| formula | space group | system | method | result | expt. |
|---|---|---|---|---|---|
| tetragonal thallium gallium telluride | No. 140 | - | DFT-r2SCAN | volume 31.8 A^3/atom | volume = 30.48 Å³/atom (diffraction) |
| spinel cadmium gallate | - | neutral missing gallium atom (V(Ga)), 28-atom supercell | DFT-r2SCAN | avg. 1NN radial relaxation around the defect (+ outward, − inward) 0.234 Å; maximum displacement of a host atom from its unrelaxed position 0.281 Å | - |
| tetragonal Hf₂Si₂SeS | No. 99 | - | DFT-PBE | calculated HOMO-LUMO energy gap ΔEHL 0.000 eV | - |
| monoclinic TaNbGa₆ intermetallic | No. 12 | - | PET-OMAD-S (machine-learned potential) | wavenumber of the lowest-lying optical phonon at the Brillouin zone centre (negative if imaginary) 88.74 cm-1 | - |